DFT results

Sr5Ag (P4/mmm), biaxially strained by -1% in the (100) plane by HISS => cell volume per atom 47.7 Å^3/atom
Fe2Ru9Cu (P4/mmm), biaxially strained by +1.5% in the (001) plane by PBEsol => cell volume per atom 12.9 Å^3/atom
Sn5Se2Te3 (Immm) by PBEsol => cell volume per atom 29.2 Å^3/atom
PdInF6 (P-1), +2.4% uniaxial strain along [100] by SevenNet-0 (machine-learned potential) => cell volume per atom 14.7 Å^3/atom
PdAuCu3 (C2/c) by r2SCAN => cell volume per atom 13.4 Å^3/atom
Sr2Au2TiSe5 (C2/m) by SevenNet-l3i5 (machine-learned potential) => cell volume per atom 24.7 Å^3/atom
HfCuGa2 (Cmcm) by PBEsol => cell volume per atom 15.4 Å^3/atom
Ag2ScAsSe4 (Imma) by r2SCAN => cell volume per atom 21.7 Å^3/atom
Al2TiO5 (Pnnm), biaxially strained by +1% in the (010) plane by PET-MAD-S 1.6 (machine-learned potential) => cell volume per atom 11.9 Å^3/atom
ZrSi2 (P6_422) by PBEsol => cell volume per atom 16.3 Å^3/atom [lab value: ZrSi2 (Cmcm): volume = 16.71 Å³/atom (diffraction)]
Mn14FeSn (Amm2) by PBEsol (remark: doubtful) => cell volume per atom 11.0 Å^3/atom
CdMn3Se2Te2 (R3m) by HSE06 (remark: not the ground state) => cell volume per atom 30.2 Å^3/atom
Pt6Ag2Zn (Fmmm), biaxially strained by +2.4% in the (001) plane by PBEsol => cell volume per atom 15.3 Å^3/atom
RbPbBi (P6_3mc), biaxially strained by +3% in the (11-20) plane by HSE06 => cell volume per atom 44.8 Å^3/atom
Cu3AuS2 (R32) by PBEsol => cell volume per atom 18.2 Å^3/atom
Ta2OsIr2NiZn2 (C222) by r2SCAN => cell volume per atom 14.5 Å^3/atom
VWTa2C4 (R-3m) by PBEsol => cell volume per atom 10.3 Å^3/atom
MgCuO2 (I4mm) by vdW-DF3-opt2 => cell volume per atom 13.3 Å^3/atom
Mo2Co (I4/mcm) by SevenNet-0 (machine-learned potential) => cell volume per atom 14.2 Å^3/atom
WC-type RuB by PET-MAD-S 1.6 (machine-learned potential) => cell volume per atom 10.0 Å^3/atom
karrooite (MgTi2O5) (Cmcm), +0.8% biaxial strain in the (010) plane by PBEsol => cell volume per atom 11.4 Å^3/atom [lab value: unstrained MgTi2O5 (Cmcm): volume = 11.37 Å³/atom (diffraction)]
C9Cl5N (P-1) by HSE06+D3 => cell volume per atom 18.4 Å^3/atom
CoB4O7 (Cmcm), spins ferromagnetic by r2SCAN => cell volume per atom 7.6 Å^3/atom
Cs2CuAuC4 (P4/mmm) by LDA => cell volume per atom 25.9 Å^3/atom
MnFeGe2 (Cmmm) by PBEsol => cell volume per atom 11.8 Å^3/atom
Au8Ag (I4/mmm) by EAM (force field) => cell volume per atom 16.9 Å^3/atom
FeCoPd4Mn10 (C2/m) by r2SCAN (remark: doubtful: it relaxed to a cell whose proportions differ from the given one's by over 8%) => cell volume per atom 14.5 Å^3/atom
Ba2Au2Zn (C2/m), +1.6% biaxial strain in the (001) plane by r2SCAN => cell volume per atom 30.8 Å^3/atom
Mg4Hf4Cu3AgCd4 (P-43m) by r2SCAN => cell volume per atom 18.4 Å^3/atom
MnMoAs2 (Pmn21), spins parallel by PBEsol => cell volume per atom 15.2 Å^3/atom
Zr8SiC3 (R-3m), at 12 gigapascals by PBEsol => cell volume per atom 16.6 Å^3/atom
NbNO2F6 (C2/m), at 0.5 gigapascals by PET-OMAD-S+D3(BJ) (machine-learned potential) => cell volume per atom 13.8 Å^3/atom